{"compound": "(110) Cu₃O₆V surface", "space_group": "Cmc2₁", "system": "13.2 Å film", "method": "HSEsol", "maximum site-projected spin moment [μ_B]": 0.752}
{"compound": "BaCuO₇P₂", "space_group": "P1̄", "method": "r2SCAN", "maximum site-projected spin moment [μ_B]": 0.732}
{"compound": "A-type gadolinium oxide", "method": "r2SCAN+SOC", "remark": "doubtful", "maximum site-projected spin moment [μ_B]": 6.729, "largest magnitude of the atomic orbital moment μ_L [μ_B]": 0.005}
{"compound": "BaMnS2O8", "space_group": "R-3", "method": "r2SCAN+rVV10", "maximum site-projected spin moment [μ_B]": 4.463}
{"compound": "CuMnTe₃Y", "space_group": "Cmcm", "system": "two-dimensional crystal, 2 layers", "method": "HSE06", "maximum site-projected spin moment [μ_B]": 4.512}
{"compound": "kagome-staircase nickel orthovanadate", "method": "optPBE-vdW", "maximum site-projected spin moment [μ_B]": 1.504, "experiment": "ordered moment = 2.28 μB (single crystal, for Ni, 0.1 K, single-crystal neutron diffraction)"}
{"compound": "Ag₂CrGaO₄", "space_group": "C2/m", "method": "r2SCAN", "maximum site-projected spin moment [μ_B]": 2.549}
{"compound": "BaCu₃O₄", "space_group": "Cmmm", "method": "mBEEF", "maximum site-projected spin moment [μ_B]": 0.555}
{"compound": "Sr4HgPb2", "space_group": "R-3m", "system": "In substituting for Pb, 1 in 8", "method": "r2SCAN", "maximum site-projected spin moment [μ_B]": 0.260}
{"compound": "(100) O₃VZn surface", "space_group": "Pnma", "system": "5.1 Å film", "method": "r2SCAN", "maximum site-projected spin moment [μ_B]": 0.790}
{"compound": "(100) Cl₅Cs₂Ni surface", "space_group": "I4mm", "system": "14.4 Å film", "method": "HSE06", "maximum site-projected spin moment [μ_B]": 0.980}
{"compound": "gadolinium tantalate (GdTaO₄)", "space_group": "P2/c", "system": "(010) surface plane, 5.5 Å film", "method": "HSE06", "maximum site-projected spin moment [μ_B]": 6.918}